Simulation summary

Crystal, Symmetry, System, Theory, Average volume per atom [Å³ per atom], expt.
trigonal Sc₃C₂Cl, P3̄m1, -, PBEsol, 14.5, -
SnSiGe2, P3m1, +3.6% uniaxial strain along [1-100], GFN1-xTB (tight binding), 25.8, -
tetragonal ordered Hf₀.₂₅Zr₀.₇₅O₂, P4̄m2, -, PBEsol, 11.0, -
trigonal TiNb₃C₂N₂, P3m1, +0.5% biaxial strain in the (0001) plane, PBE, 11.1, -
SnPb3, P3m1, -, LDA, 37.7, -
trigonal TiWC, P3m1, -, rVV10, 12.8, -
monoclinic HfWTi₂Si₄, Pm, +2% biaxial strain in the (010) plane, SevenNet-l3i5 (machine-learned potential), 15.5, -
rhombohedral GeBiSbTe₄, R3m, -0.8% uniaxial strain along [1-100], rev-vdW-DF2, 30.8, -
cubic lutetium monotelluride, F4̄3m, -, PBEsol, 36.3, LuTe (Fm-3m): volume 26.48 Å³/atom (diffraction)
orthorhombic AgCuAs₂S₂, Pmn2₁, -3% biaxial strain in the (010) plane, PBE, 21.2, -
monoclinic TiC₃O₈, C2, -, SevenNet-l3i5+D3(BJ) (machine-learned potential), 9.1, -
cubic ordered Si₀.₁₂₅Ge₀.₈₇₅, P4̄3m, -, GFN1-xTB (tight binding), 24.0, -
Heusler LiAg₂Sn, -, -, PET-OMat-S (machine-learned potential), 18.8, "volume 17.90 Å³/atom (293 K, diffraction)"
trigonal Sn₃TiS₄Se₄, P3m1, -, PBE+D3(BJ), 23.0, -
ThCr2Si2-type KNi₂Se₂, I4/mmm, at 4.5 GPa, PBE, 18.7, "KNi2Se2 (I4/mmm) at ambient pressure: volume 20.49 Å³/atom (300 K, diffraction)"
monoclinic Mg₂ZnO₃, C2/m, -, rigid-ion Morse (force field), 9.4, -